NbMoCSi (R3m); PET-MAD-S 1.6 (machine-learned potential); volume 13 Å³/atom
InAlN2 (P3m1), +0.5% uniaxial strain along [0001]; DFT-PBEsol; mean transverse strain -0.128 %
In4TeSe2S (R3m), -2.25% biaxial strain in the (0001) plane, other dimensions held; PBE+D3(BJ); mean distance to the nearest neighbour 2.658 Å; shortest distance from Se to its first shell of neighbours 2.643 Å; longest distance from Se to its first shell of neighbours 2.650 Å
ordered Hf0.5Zr0.5 (P-6m2), under biaxial strain of +1% in the (0001) plane; DFT (LDA) (remark: without LO-TO splitting); highest zone-center phonon 144 cm-1
YNbCoAu (Amm2), +1.5% uniaxial strain along [001]; DFT (r2SCAN); volume 19 Å³/atom
L12 scandium trialuminide; PET-OMat-S (machine-learned potential); longitudinal speed of sound in a polycrystal 7.367 km/s; transverse speed of sound in a polycrystal 4.472 km/s; elastic Debye temperature 568.9 K
LiLu4AlSe8 (F-43m); PET-MAD-S 1.6 (machine-learned potential); bulk modulus 55 GPa
Sn6SSe2Te3 (C2/m), under biaxial strain of +2% in the (001) plane; DFT-PBEsol; longest distance from Se to its first shell of neighbours 3.005 Å; strain normal to the (001) plane -2.254 %
RuCu2 (Fm-3m), on the lattice of CoCu2; DFT (r2SCAN); magnetic moment 0.6 μB/atom
Lu2GaAlO6 (Cm); SevenNet-0 (machine-learned potential) (remark: without LO-TO splitting); highest zone-center phonon 761 cm-1
VNiSi (F-43m); SCAN; density of states within about 0.2 eV of the Fermi level 1.032 states/eV per atom; mean Fermi velocity 1.731 10⁵ m/s; spin polarisation near the Fermi level 91.35 %; largest spin moment on one atom 0.874 μB
TiZr2Ta5Si4 (Cmm2), -1% uniaxial strain parallel to [010]; DFT (LDA); density of states within about 0.4 eV of the Fermi level 0.578 states/eV per atom; energy relative to the unstrained cell 1.371 meV/atom; uniaxial stress, positive in tension -3.075 GPa
ordered CsCl0.6Br0.4 (Cmmm), -1% uniaxial strain parallel to [010]; vdW-DF-cx; energy relative to the unstrained cell 0.347 meV/atom; uniaxial stress, positive in tension -0.312 GPa
AuTe2I (Pmma), under biaxial strain of +1.2% in the (001) plane; DFT (r2SCAN); lattice constant a 13.14 Å; lattice constant b 4.143 Å; lattice constant c 4.755 Å; density 7.427 g/cm³; mean distance to the nearest neighbour 2.908 Å; shortest distance from I to its first shell of neighbours 3.463 Å [lab value: AuTe2I (Pmma): a = 12.579, b = 4.056, c = 4.741 Å (diffraction, on the paper's own axes)]
iron(II) titanate (R3c), constrained to the MnTiO3 lattice; DFT-PBEsol (remark: doubtful); largest spin moment on one atom 3.411 μB [lab value: unstrained FeTiO3 (R-3): ordered moment 4 μB (for Fe, approximate, neutron diffraction)]
Sn3S2Se (Immm), under biaxial strain of -3% in the (100) plane; DFT-PBEsol; volume 24 Å³/atom
GaSe, sheet, +1% biaxial strain in its plane; DFT (LDA); electron affinity 4.1 eV
Y2Al5GaN8 (P4/mmm); HSE06+D3(BJ)-ATM; calculated smallest direct gap 3.105 eV
thallium metaphosphate (P-421c), -0.5% uniaxial strain parallel to [001]; DFT-PBEsol; lattice constant a 7.593 Å; lattice constant c 11.02 Å; density 5.926 g/cm³; mean distance to the nearest neighbour 1.774 Å; shortest distance from P to its first shell of neighbours 1.497 Å; longest distance from P to its first shell of neighbours 1.626 Å [lab value: unstrained TlPO3 (P-421c): a = 7.635, c = 11.087 Å]
ordered Sc0.75In0.25N (C2/m), ε_biax = +2.25% in the (001) plane, all other strains zero; DFT (r2SCAN); electron effective mass 0.51 m_e
Zr2TiNiSi4 (Pm), -2% uniaxial strain along [010]; DFT-PBE; longest distance from Zr to its first shell of neighbours 3.500 Å; mean transverse strain 0.701 %
CaCu5-type LaCo5; DFT-PBEsol; volume 14 Å³/atom [lab value: volume 14.96 Å³/atom (diffraction)]
ordered Zn0.5Hg0.5Te (P4/mmm); DFT-PBEsol; volume 25 Å³/atom
ordered AlP0.6Sb0.4 (R3m); DFT-PBEsol (remark: doubtful: it includes the strain energy of another functional's geometry); formation energy -0.3 eV/atom
SrYCo4C4 (F222); DFT-PBEsol; density of states within about 0.2 eV of the Fermi level 0.678 states/eV per atom
RuCo2Ni2Si10 (I4mm); SevenNet-0 (machine-learned potential); formation energy -0.4 eV/atom
ZrTiCrN3 (P3m1), on the lattice of ZrTiMoN3; DFT-PBEsol; density of states within about 0.2 eV of the Fermi level 0.406 states/eV per atom; spin polarisation near the Fermi level 3.34 %; largest spin moment on one atom 2.030 μB
GeGaSbTe4, ultrathin sheet; DFT (r2SCAN) (remark: doubtful); work function 4.4 eV
ReSTe (P3m1); PBE+D3(BJ); density 9.521 g/cm³; mean distance to the nearest neighbour 2.527 Å; lattice constant a 3.277 Å; lattice constant c 25.94 Å; mean distance from the Re site to its 6 nearest neighbours 2.562 Å
Bi4Sb2Te9 (C2/m), under biaxial strain of +1.5% in the (001) plane; PET-OMat-S+D3(BJ) (machine-learned potential); volume 34 Å³/atom
MnFeBr4, ultrathin sheet; DFT-PBEsol; mean distance to the nearest neighbour 2.601 Å; height between the outermost atoms 3.002 Å; lattice constant a 3.713 Å; lattice constant b 6.477 Å; mean distance from the Br site to its 3 nearest neighbours 2.618 Å
SnGeSi2O8 (C2); SevenNet-0 (machine-learned potential); bulk modulus 18 GPa